Calculated properties

LiSrBS3 (space group Pnma) was studied in an optimally tuned hybrid with spin-orbit coupling, where its calculated E_gap equals 4.38 eV.
In the lab, ZnAl2Se4 (I-4) shows a band gap of 3.52 eV (13 K, optical energy gap). ZnAl2Se4 (space group I-4) was studied in HSE06 hybrid DFT, where its calculated E_gap equals 3.30 eV.
In experiments on GaTe (C2/m), the band gap is 1.65 eV (room-temperature photoluminescence peak). monoclinic gallium(II) telluride was studied in HSE06+D3, where its calculated E_gap equals 1.53 eV.
Measurements on NaNbO3 (Pbcm) find a band gap of 3.78 eV (295 K, spectroscopic ellipsometry). Within HSE06 hybrid DFT, sodium niobium oxide (space group Pnma) is found to have a calculated E_gap of 3.63 eV.
Within HSE06 hybrid DFT, Gd7TmGa8O24 (space group Cm) (remark: 4f levels left out) is found to have a calculated E_gap of 5.72 eV.
Within r2SCAN+rVV10, In8Te3Se16S (space group I4/m) is found to have a calculated E_gap of 1.49 eV.
Within DD-r2SCANH with spin-orbit coupling, Cu2BeSnSe4 (space group I-4) is found to have a calculated E_gap of 1.00 eV.
LiSr4B3N6 (space group Im-3m) was studied in DD-RSH-CAM with spin-orbit coupling, where its calculated E_gap equals 4.16 eV.
YSc2Sb (space group Cmcm) was studied in r2SCAN+rVV10, where its calculated E_gap equals 0.00 eV.
Within r2SCAN meta-GGA, LaPdAg2 (space group I4/mmm) is found to have a calculated E_gap of 0.00 eV.
CdAlSbTe (space group Pmn21) was studied in an optimally tuned hybrid with spin-orbit coupling, where its calculated E_gap equals 1.87 eV.
ZnAlSbTe (space group R3m) was studied in G0W0 with spin-orbit coupling, where its calculated E_gap equals 2.06 eV.
Mg4Mo2O9 (space group P-3c1) was studied in HSE06 hybrid DFT, where its calculated E_gap equals 1.44 eV.
Measurements on Ag2GeO3 (phase not stated) find a band gap of 1.8 eV. silver metagermanate (space group P212121) was studied in HSE06 hybrid DFT, where its calculated E_gap equals 1.50 eV.
Cs2BaP2O6 (space group R-3m) was studied in r2SCAN meta-GGA, where its calculated E_gap equals 5.26 eV.
SrTi2O5 (space group Cmcm) was studied in HSE06 hybrid DFT, where its calculated E_gap equals 3.92 eV.
MgAl2Te4 (space group R-3m) was studied in HSE06 hybrid DFT, where its calculated E_gap equals 1.38 eV.
SrLaMnNbO6 (space group Pc) was studied in HSE06 hybrid DFT, where its calculated E_gap equals 3.54 eV.
Within r2SCAN meta-GGA, CrZr7O16 (space group P1) is found to have a calculated E_gap of 0.98 eV.
In experiments on Mg0.75Cd0.25Te (alloy, F-43m), the band gap is 2.8 eV (film). ordered Mg0.75Cd0.25Te (space group P-43m) was studied in G0W0 with spin-orbit coupling, where its calculated E_gap equals 3.14 eV.
Within HSE06 hybrid DFT, Li2TcF6 (space group P42/mnm) is found to have a calculated E_gap of 4.36 eV.
Within HSE06 hybrid DFT, Tl2TiO3 (space group Pnma) is found to have a calculated E_gap of 2.82 eV.
Measurements on CuNbO3 (C2/m) find a band gap of 1.89 eV (powder, diffuse reflectance). Within HSE06 hybrid DFT, CuNbO3 (space group C2/m) is found to have a calculated E_gap of 2.37 eV.
Within HSE06 hybrid DFT, AgGa5Se4S4 (space group P-4) is found to have a calculated E_gap of 2.02 eV.
Ca2SiS4 (space group Pnma) was studied in GW (G0W0 from r2SCAN), where its calculated E_gap equals 5.34 eV.
potassium ruthenate (space group Pnma) was studied in HSE06 hybrid DFT, where its calculated E_gap equals 2.66 eV.
Within HSE06 hybrid DFT, ZnBe2S3 (space group Cmc21) is found to have a calculated E_gap of 4.75 eV.
Within HSE06 hybrid DFT, CaAgAsO4 (space group Pnma) is found to have a calculated E_gap of 3.42 eV.
Ba15YbHf16O48 (space group Cm) was studied in r2SCAN0, where its calculated E_gap equals 3.56 eV.
Within r2SCAN+rVV10, SmTaB4 (space group Pbam) (remark: 4f levels left out) is found to have a calculated E_gap of 0.00 eV.
V4Mo3Al (space group Im-3m) was studied in r2SCAN meta-GGA, where its calculated E_gap equals 0.00 eV.
In experiments on KBiP2S6 (P21), the optical gap is 2.3 eV (give or take 0.1, at room temperature, by diffuse reflectance, on a powder). KBiP2S6 (space group P21) was studied in r2SCAN+rVV10, where its calculated E_gap equals 2.51 eV.